Computed values

## S (C2/c), P = 6 GPa
HLE16 results
theoretical direct band gap: 1.982 eV

## Mg3BN3 (P63/mmc)
r²SCANh results
theoretical direct band gap: 2.423 eV

## SnCdZnSe3 (Imm2)
hybrid DFT (HSE06) results
theoretical direct band gap: 1.403 eV

## BaSrZn4O6 (C2/m)
evGW0@PBEsol results
theoretical direct band gap: 3.089 eV

## C4F12O5Sb2 (C2/c), P = 2 GPa
HSE06+D3(BJ) results
theoretical direct band gap: 6.271 eV

## AgCNSe (Pnnm), +2.4% biaxial strain in the (010) plane, other dimensions held
HSE12 results
theoretical direct band gap: 3.415 eV

## Y2TaN3O (Immm)
hybrid DFT (HSE06) results
theoretical direct band gap: 1.212 eV
harmonic mean of the directional hole effective masses: 0.302 m0

## XeBr2 (I4/mmm)
DFT-LDA results
theoretical direct band gap: 1.746 eV

## Sr4Hf3O10 (I4/mmm), P = 5 GPa
DFT (r2SCAN) results
theoretical direct band gap: 4.535 eV

## β-InSe (P63/mmc), -1% uniaxial strain along [0001]
GW (G₀W₀@HSE06) results
theoretical direct band gap: 1.462 eV
experiment: InSe (P63/mmc): band gap 1.34 eV (as the energy of the lowest free exciton, at 17 K, by optical absorption, on a single crystal)

## zinc-blende MgTe, biaxially strained by +1% in the (110) plane, cell otherwise fixed
HSE06@PBE results
theoretical direct band gap: 3.108 eV
experiment: unstrained MgTe (F-43m): band gap 3.5 eV (quoted in the Experimental column of Table 1)

## CdIn2S4 (R-3m)
LDA (VWN) results
theoretical direct band gap: 0.762 eV
experiment: CdIn2S4 (Fd-3m): smallest direct gap 2.47 eV (300 K, photovoltaic effect)

## C4H7I2NTe2 (Cc), uniaxially strained by +3.6% along [001], zero transverse strain
hybrid DFT (HSE06) results
theoretical direct band gap: 2.822 eV
harmonic mean of the directional hole effective masses: 3.337 m0
total energy per atom referenced to zero strain: 0.449 meV atom⁻¹
tension-positive uniaxial stress: 0.181 GPa

## wurtzite-stannite Cu2HgGeS4, P = 8 GPa
hybrid DFT (HSE06) results
theoretical direct band gap: 1.581 eV
experiment: Cu2HgGeS4 (high-temperature orthorhombic, Pmn21) at ambient pressure: band gap 1.6 eV

## PbSiO3 (Pmmn)
LMBJ results
theoretical direct band gap: 4.814 eV

## Cu2GeS3 (Imm2), +1.5% (001) biaxial strain
hybrid DFT (HSE06) results
remark: doubtful
theoretical direct band gap: 0.619 eV
experiment: unstrained Cu2GeS3 (Cc): band gap 1.59 eV (exciton photoluminescence)

## B20 RuGe (P213)
vdW-DF3-opt2 results
remark: doubtful: the gap is so narrow that the bands may be crossed or inverted
theoretical direct band gap: 0.243 eV
experiment: band gap 0.15 eV (B20 cubic, ceramic, electrical resistivity)

## YHfNO2 (I212121), at 10 GPa
DFT (r2SCAN) results
theoretical direct band gap: 3.495 eV

## C3H6Cl6Si3 (P-1), P = 1 GPa
HSE06+D3(BJ) results
remark: doubtful: the cell isn't fully relaxed
theoretical direct band gap: 6.687 eV
harmonic mean of the directional hole effective masses: 2.608 m0

## C22H10Cl4N2 (P-1), P = 3 GPa
rVV10 results
theoretical direct band gap: 1.253 eV

## MgZnC2N4 (R-3m)
evGW0@r²SCAN results
theoretical direct band gap: 5.466 eV

## Sc3GaAlSb5 (Imm2)
DFT (r2SCAN) results
theoretical direct band gap: 0.857 eV

## ZnGaAsS (R3m), +1.6% (0001) biaxial strain
hybrid DFT (HSE06) results
theoretical direct band gap: 1.772 eV
total energy per atom referenced to zero strain: 5.399 meV atom⁻¹
avg. in-plane stress (+ = tension): 2.440 GPa

## Cs6H2ClF3 (Cm)
r²SCAN-L results
theoretical direct band gap: 3.486 eV

## ordered MgS0.125Se0.875 (P3m1), -4.5% (0001) biaxial strain
revPBE0 results
theoretical direct band gap: 4.399 eV

## ScGeNO2 (I212121)
PBE0 results
theoretical direct band gap: 4.218 eV

## K3SeF (Pm-3m)
GW (G₀W₀@LDA) results
theoretical direct band gap: 3.812 eV

## MgZn2O3 (I-4m2), -1% (110) biaxial strain
GW (G₀W₀@PBEsol) results
theoretical direct band gap: 2.985 eV
experiment: MgZn2O3 (alloy, P63mc): band gap 3.99 eV (film, optical transmission)

## Ag2CdZn3Ga2S8 (P1), +3% uniaxial strain along [010], other dimensions held
hybrid DFT (HSE06) results
theoretical direct band gap: 2.594 eV

## Ge2H6O2S (Cmcm), uniaxially strained by -2.25% along [010], zero transverse strain
evGW0@r²SCAN results
theoretical direct band gap: 5.628 eV

## Ag4Ge2S4TeSe (Cm), -2% (001) biaxial strain
hybrid DFT (HSE06) results
theoretical direct band gap: 1.473 eV

## Se (Pnnm)
HSE06+D3(BJ) results
theoretical direct band gap: 2.236 eV
experiment: Se (P3221): smallest direct gap 1.95 eV (at an unstated temperature)